Simulation summary

Compound	Space group	Case	Functional	Volume [Å³/atom]	experiment
TiV₂	Fd3̄m	-1.5% uniaxial strain along [111]	DFT (r2SCAN)	14.9	-
W₂MoReSe₈	P3m1	-	PBE+D3(BJ)	19.6	-
Sr₂Zr₂As₃Cl₃	Amm2	-	DFT (PBE)	27.2	-
PtSSe	P6̄m2	-	PBE+D3(BJ)	18.7	-
InGaNAs	R3m	+2.4% biaxial strain in the (0001) plane	PET-MAD-S 1.6 (machine-learned potential)	19.6	-
rock salt SrSe	-	-	SevenNet-0 (machine-learned potential)	31.3	volume 30.23 Å³/atom (diffraction)
SnGeSb₂TeSe₄	Cm	-	DFT (r2SCAN)	29.0	-
L12 Ni₃Pt	Pm3̄m	-	r2SCAN+rVV10	11.8	-
Pb₃ZrTi₂O₉	Cm	+0.5% biaxial strain in the (001) plane	PET-MAD-S 1.6 (machine-learned potential)	13.5	-
ordered Sn₀.₂Si₀.₈C	R3m	-	DFT (PBE)	11.6	-
Cs₂RbAsBr₆	Fm3̄m	+1.5% biaxial strain in the (001) plane	PET-OMat-S (machine-learned potential)	43.2	-
cubic ZrC	-	-	DFT (PBE)	13.0	volume 12.98 Å³/atom (298 K, diffraction)
InGaAsSb	R3m	+0.5% biaxial strain in the (0001) plane	DFT (PBE)	30.0	-
cubic CsSnBr₃	-	-	DFT-LDA	36.5	-
ordered InP₀.₆As₀.₄	R3m	at 6 GPa	DFT (PBEsol)	24.4	-
ordered GaP₀.₄As₀.₆	I4̄m2	-0.5% uniaxial strain along [100]	GFN1-xTB (tight binding)	23.3	-